Simulation summary

crystal & space group & case & method & volume per atom [A^3/atom] & observed \\
\hline
MoW3O12 & P4/mmm & -1% strain applied along the [001] axis & SevenNet-l3i5 (machine-learned potential) & 14.2 & - \\
NiPdGeSi & Pmn2_1 & -1% (100) biaxial strain & revPBE & 14.6 & - \\
B20 iron monosilicide & - & -0.8% strain applied along the [111] axis & r²SCAN & 10.6 & - \\
beta-mercury(II) sulfide & - & - & GGA-PBEsol & 25.5 & volume = 25.05 Å³/atom (diffraction) \\
ZrHfGe2O8 & I-4 & +2.25% (100) biaxial strain & SevenNet-l3i5 (machine-learned potential) & 11.0 & - \\
Al3In2Sb2As3 & R3m & - & optB88-vdW & 28.6 & - \\
HgCd4Se5 & P3m1 & -1.2% (0001) biaxial strain & Stillinger-Weber (force field) & 27.3 & - \\
CrNdGe3 & P6_3/mmc & - & GGA-PBE & 18.8 & volume = 18.50 Å³/atom (295 K, diffraction) \\